Compound & Symmetry & System & Method & Remark & Result & experiment \\
\hline
Lu2MoO6 (lutetium molybdenum oxide) & I-42m, tetragonal & - & r2SCAN meta-GGA & - & formation energy -3.11 eV/atom & - \\
Sr4Ta2PN5 & C2/c, monoclinic & far pair & optB88-vdW & - & calculated widest gap near the Fermi level 1.964 eV; calculated gap between filled and empty levels 1.964 eV & - \\
Zr-Ru-Rh compound Zr3RuRh2 & P-3m1, trigonal & (10-10) surface, 8.0 Å film & r2SCAN meta-GGA & - & density of states within about 0.2 eV of the Fermi level 0.673 states/eV per atom & - \\
Sc10Ag8SnSi & I4/mmm & - & vdW-DF3-opt2 & - & density of states within about 0.4 eV of the Fermi level 1.022 states/eV per atom & - \\
3R-LaCuO2 & - & Pd-for-Cu substitution, 1 in 8 & GGA-PBEsol & - & substitution energy 1.54 eV & - \\
Ca-Pd-Au compound CaPd2Au4 & I4/mmm, tetragonal & - & HISS & - & density of states within about 0.4 eV of the Fermi level 0.229 states/eV per atom & - \\
vacancy-ordered double perovskite Cs2SnBr6 & Fm-3m & (111) surface, 12.5 Å film & GGA-PBEsol & - & calculated smallest direct gap 1.526 eV & - \\
Ba2SrB2O6 & C2/m, monoclinic & (100) surface, 8.5 Å film & HISS+SOC & - & calculated band gap 4.77 eV & - \\
InGa2TeSe2 & P1 & neutral In vacancy (next to 1 Ga and 3 Se), 36-atom cell, from the pure elements & DFT-LDA & doubtful: it includes the strain energy of another functional's geometry & formation energy 2.64 eV & - \\
Ta-Nb-Ru compound Ta2Nb2Ru & C2/m, monoclinic & - & r2SCAN meta-GGA & - & density of states within about 0.4 eV of the Fermi level 0.594 states/eV per atom; energy of mixing from Nb4Ru and Ta4Ru in the R-3m structure -43.34 meV/atom & - \\
pyrite-type iridium(IV) oxide & - & Ge-for-O substitution, 1 in 32 & HSE06 hybrid DFT & - & density of states within about 0.4 eV of the Fermi level 0.464 states/eV per atom & - \\
Ba2CaCr2O6 (barium calcium chromium oxide) & I4/mmm, tetragonal & neutral O vacancy (next to 1 Cr), 44-atom cell & GGA-PBEsol & doubtful: the moment doesn't fit the electron count, so bands are partly filled on this k-mesh & net spin moment of the cell 23.79 μB; largest spin moment on one atom 2.395 μB & - \\
SnSi4Ge5 & R3m & neutral Ge vacancy (site 2 of 5), 30-atom cell, from the pure elements & GGA-PBEsol & doubtful: it relaxed to a cell whose proportions differ from the given one's by over 8% & formation energy 2.44 eV & - \\
AgCuAl2S4 & I-42m & (100) surface, 8.0 Å film & PET-MAD-S 1.6+D3(BJ) (machine-learned potential) & - & surface energy 1.43 J/m2 & - \\
Mn-Co-Pt compound MnCoPt6 & P4/mmm, tetragonal & neutral Co vacancy, 32-atom cell, from the pure elements & PET-OMat-S (machine-learned potential) & not the ground state & formation energy 0.68 eV & - \\
orthorhombic-I hafnium(IV) oxide & - & (010) surface, 10.0 Å film & GW (G₀W₀@PBEsol) & - & calculated smallest direct gap 5.769 eV & bulk HfO2 (monoclinic, P21/c): smallest direct gap 5.61 eV (powder, 300 K, diffuse reflectance) \\
Sr2Ta2O7 (strontium pyrotantalate) & C2/m, monoclinic & - & r2SCAN+D3(BJ) & - & volume 17.7 Å³/atom & Sr2Ta2O7 (Cmc21): volume 13.84 Å³/atom (diffraction) \\
1T-ZrTe2 & P-3m1 & Pb substituting for Zr, 1 in 9 & optB88-vdW & - & density of states within about 0.4 eV of the Fermi level 0.381 states/eV per atom & - \\
Sr-Pt-In compound SrPtIn & P213, cubic & (001) surface, 10.5 Å film & vdW-DF3-opt1 & - & work function 3.76 eV & - \\
langasite-type Ba3Ga3Si2TaO14 & - & Ge-for-Ga substitution, 1 in 6 & TM & - & net spin moment of the cell 1 μB; largest spin moment on one atom 0.277 μB & - \\
SnGe3PbC5 & R3m, rhombohedral & - & HSE06 hybrid DFT & doubtful: it includes the strain energy of another functional's geometry & formation energy 0.95 eV/atom & - \\
CsCaMnCl6 (cesium calcium manganese chloride) & C2, monoclinic & neutral Cs self-interstitial, 27-atom cell, from the pure elements & r2SCAN+rVV10 & doubtful: it includes the strain energy of another functional's geometry & formation energy -3.65 eV & - \\
Sc3As2 (scandium arsenide) & Pnma, orthorhombic & (010) surface, 3.9 Å film & r2SCAN+D3(BJ) & doubtful: it includes the strain energy of another functional's geometry & surface energy 1.68 J/m2 & - \\
Rb2ZnGe (rubidium zinc germanide) & Cmcm, orthorhombic & - & WC & - & calculated widest gap near the Fermi level 0.256 eV; calculated gap between filled and empty levels 0.256 eV & - \\